Computed values

Nb2VSiGe5 (C2) was studied in PET-MAD-S 1.6 (machine-learned potential), where its bulk modulus K equals 141 GPa.
Ca2LaRuO6 (P-1) was studied in HSE06 (remark: doubtful), where its maximum spin magnetic moment on a single atom equals 2.232 Bohr magnetons.
defect chalcopyrite manganese gallium selenide (uniaxial ε_[001] = +1%, ε⊥ = 0) was studied in PBEsol, where its total magnetic moment per atom equals 0.71 Bohr magnetons per atom.
Within LDA, SiH2F2 (C2/c) (remark: doubtful: it includes the strain energy of another functional's geometry) is found to have a formation energy per atom of -1.69 eV atom⁻¹.
YGaN2 (P3m1) was studied in PBEsol, where its conduction-band effective mass equals 0.21 m0.
TiPt8 (I4/mmm) was studied in r2SCAN, where its density of states N(E) averaged over approximately EF ± 0.2 eV equals 0.892 states/eV per atom.
Within HSEsol, Cd2Zn2SeTe3 (Fmm2) (ordered, space group Fmm2) is found to have a calculated band-gap energy of 1.49 eV.
Ni3Pd (I4/mmm) (ferromagnetic order) was studied in PBEsol, where its total magnetic moment per atom equals 0.60 Bohr magnetons per atom. Measurements on Ni0.75Pd0.25 (alloy, Fm-3m) find a saturation moment per atom of 0.59 μB.
TiNi3Au2 (Cmmm) was studied in PET-OMat-S (machine-learned potential), where its lowest zone-centre optic mode frequency (negative when imaginary) equals 83.99 cm^-1.
Within r2SCAN, ZrCo7 (P-6m2) (keeping the TiCo7 lattice) is found to have a total magnetic moment per atom of 1.20 Bohr magnetons per atom.
Within r2SCAN, WRu2Co (Pmm2) is found to have a formation energy per atom of 0.05 eV atom⁻¹.
CaAuGa6 (P4/mmm) (at 5 gigapascals) was studied in HSE06, where its calculated band-gap energy equals 0.00 eV.
Within HSE06+D3(BJ), C17H22B10 (P-1) (at 2 gigapascals) is found to have a calculated band-gap energy of 2.47 eV.
Within LDA, KBa2O6Br (Fm-3m) (remark: doubtful) is found to have a mh* (harmonic average over directions) of 2.055 m0.
Mn2W5 (C2/m) (keeping the V2W5 lattice) was studied in r2SCAN, where its ⟨dNN⟩ equals 2.674 Å and its average Mn-site bond length (8 nearest neighbors) equals 2.701 Å.
Within TPSS, Sn2GeS6 (P-3m1) is found to have a conduction-band effective mass of 0.50 m0.
Within SevenNet-0 (machine-learned potential), TiMo6Cr (Cmmm) is found to have a bulk modulus K of 224 GPa.
Within PBEsol, Ca5MgTe5S (Cm) (remark: doubtful) is found to have a conduction-band effective mass of 0.37 m0.
HgCoC4N4Se4 (I-4) (under biaxial strain of -1.6% in the (001) plane) was studied in HISS, where its total magnetic moment per atom equals 0.21 Bohr magnetons per atom.
Within HSE06, Sr2BiSbO2Te3 (Cm) is found to have a calculated band-gap energy of 1.05 eV.
SmFe2C2 (I4/mmm) (+3% biaxial strain in the (100) plane) was studied in MACE-MPA-0 (machine-learned potential), where its mean atomic volume equals 12.2 Å³/atom.
C3H9ClSi (P21/m) (+1.8% shear strain between [001] and [010]) was studied in M08-SO, where its calculated band-gap energy equals 9.11 eV.
Ca4Pt4AlCd (Pmmm) was studied in MS-B86bl (remark: doubtful), where its density of states N(E) averaged over approximately EF ± 0.2 eV equals 0.354 states/eV per atom.
FePt2Zn (P4/mmm) was studied in LDA (remark: doubtful), where its MCA energy (positive for easy-axis anisotropy) equals 0.189 meV per atom and its uniaxial magnetocrystalline anisotropy constant Ku (positive for easy axis) equals 2.205 MJ/m³.
Nb5Ni (Cmmm) was studied in PBEsol, where its mean atomic volume equals 16.3 Å³/atom. In experiments on Nb5Ni (Fd-3m), the volume is 16.44 Å³/atom (diffraction).
Within r2SCAN, Ca3Al2P4 (C2/c) is found to have a calculated band-gap energy of 1.56 eV.
RuAgF6 (R-3) (ε_[0001] = -2.4%, uniaxial) was studied in HSE06 (remark: doubtful: the cell may not be fully relaxed), where its strain averaged over the two transverse directions equals 1.842 %.
CoNi4Pd3 (Cmmm) was studied in HSE06, where its calculated band-gap energy equals 0.00 eV.
C2Cl4N3P (Cmcm) (under biaxial strain of -0.5% in the (001) plane) was studied in rVV10, where its calculated smallest direct gap equals 3.469 eV.
Within r²SCAN+rVV10, SnTi3Se6Te2 (P3m1) (at 4.5 gigapascals) is found to have a length of lattice vector a of 3.612 Å, a unit-cell parameter c of 23.73 Å, a density of 6.139 g/cm^3, a ⟨dNN⟩ of 2.604 Å and an average Ti-site bond length (6 nearest neighbors) of 2.580 Å.
Within r2SCAN, PtNi7Ge4 (P-3m1) is found to have a calculated band-gap energy of 0.00 eV.
Within rSCAN, GaAl3P3As (Pm) is found to have a conduction-band effective mass of 0.35 m0.